Experiment gives UPtAl (P-62m) an ordered moment of 1.18 μB (for U, 2 K, polarised neutron diffraction in 9.6 T). SOGGA predicts that UPtAl (space group P6̄2m) has a density of states within about 0.4 eV of the Fermi level of 1.799 states/eV per atom, a spin polarisation near the Fermi level of 63.84 % and a largest spin moment on one atom of 1.817 μB.
DFT-PBEsol predicts that Ba₂Ga₂Al₂Se₅S₃ (space group P1) has a transverse speed of sound in a polycrystal of 2.020 km/s and an elastic Debye temperature of 223.4 K.
DFT-HSE06 predicts that the (010) facet of Cd₃SSe₂ (space group Cc) (film thickness 12.7 Å) has a surface energy of 0.35 J/m².
DFT-PBEsol gives Ba2ZnAl (space group R3m) a density of states within about 0.4 eV of the Fermi level of 1.124 states/eV per atom.
DFT-HSE06 gives TiTaMoIr (space group F4̄3m) a calculated band gap of 0.00 eV.
rVV10 gives a two-dimensional crystal of HfSnS₄ (space group Pmc2₁) (2-layer) (remark: doubtful: the gap is so narrow that the bands may be inverted) a mean electron mass of 0.39 electron masses.
vdW-DF-C09 predicts that La4Fe2AlGaC2 (space group I4/mmm) has a density of states within about 0.4 eV of the Fermi level of 0.815 states/eV per atom, a spin polarisation near the Fermi level of -10.07 % and a largest spin moment on one atom of 1.056 μB.
optB86b-vdW gives the (0001) facet of Mg₆Ir₂Ag (space group P3̄m1) (film thickness 8.5 Å) a density of states within about 0.2 eV of the Fermi level of 0.372 states/eV per atom.
DFT-r2SCAN predicts that the (110) surface of IrRhAl2 (space group Fm-3m) (6.3 Å film) has a mean distance to the nearest neighbour of 2.548 Å, a distance between the film's outermost nuclei of 4.313 Å and a shortest distance between two atoms of 2.510 Å.
r2SCAN+D3(BJ) gives a neutral S(Se) center (site 3 of 3) in ordered NbS₀.₅Se₁.₅ (space group P6̄m2) (36-atom simulation cell) a mean outward shift of the defect site's first shell of neighbours of -0.044 Å and a largest shift of a host atom of 0.046 Å.
SevenNet-0 (machine-learned potential) predicts that ordered PdIn₀.₇₅Al₀.₂₅ (space group P4/mmm) has a bulk modulus of 132 GPa.
HSEsol predicts that the (110) surface of Mg2ScZn (space group P4mm) (13.3 Å film) has a work function of 3.59 eV.
DFT-HSE06 gives a neutral Mg(Te) center in Mg₂TeO₅ (space group C2/c) (48-atom simulation cell) a calculated widest gap near the Fermi level of 2.547 eV, a calculated gap between filled and empty levels of 2.547 eV, a net spin moment of the cell of 4 μB and a largest spin moment on one atom of 0.839 μB.
r2SCAN+D3(BJ) predicts that a two-dimensional crystal of CoAsO₄ (space group C2/m) (1L) has a mean electron mass of 0.90 electron masses.
optPBE-vdW gives an In(Si) center (site 3 of 3) in Y₂Ir₃Si₅ (space group C2/c) (1 of 20 replaced) a density of states within about 0.4 eV of the Fermi level of 0.355 states/eV per atom.
DFT-r2SCAN gives a Mn(Mg) center (6-fold site) in Mg₂SiO₄ (space group Cmc2₁) (1 of 12 replaced) a net spin moment of the cell of 5 μB and a largest spin moment on one atom of 4.208 μB.
DFT-PBEsol gives AcGaF₆ (space group R3̄m) a volume of 12.7 Å³ per atom.
DFT-HSE06 predicts that a neutral B(P) center (site 3 of 6) in GaB₅P₆ (space group Cm) (24-atom simulation cell) has a calculated widest gap near the Fermi level of 0.435 eV and a calculated gap between filled and empty levels of 0.000 eV.
r2SCAN+SOC predicts that the (010) facet of Rb₂WF₄Cl₂ (space group C2/m) (film thickness 9.2 Å) (remark: doubtful: it includes the strain energy of another functional's geometry) has a surface energy of 0.34 J/m².
WC gives a neutral Al vacancy (7-fold site) in CaFe2Al3 (space group Cmcm) (24-atom cell) a density of states within about 0.4 eV of the Fermi level of 0.770 states/eV per atom, a spin polarisation near the Fermi level of -31.25 %, a net spin moment of the cell of 13.21 μB and a largest spin moment on one atom of 2.000 μB.
DFT-PBEsol predicts that the (100) surface of Zn2NBr (space group Pna21) (9.3 Å film) has an ionization potential of 5.72 eV.
SCAN+rVV10 gives In₃Ga₂AlGeSb₅ (space group Fmm2) (large pair separation) (remark: doubtful: it includes the strain energy of another functional's geometry) an interaction energy of the pair (negative for attraction) of -0.050 eV.
DFT-r2SCAN gives a two-dimensional crystal of TiTe (space group P4/nmm) (4-layer) a calculated band gap of 0.00 eV.
DFT-r2SCAN gives H substituting for Ge in zinc-blende SiGe (space group F-43m) (1 in 27) (remark: doubtful: a missing or small moment may come from starting with too little spin, or none) a calculated gap between filled and empty levels of 0.000 eV.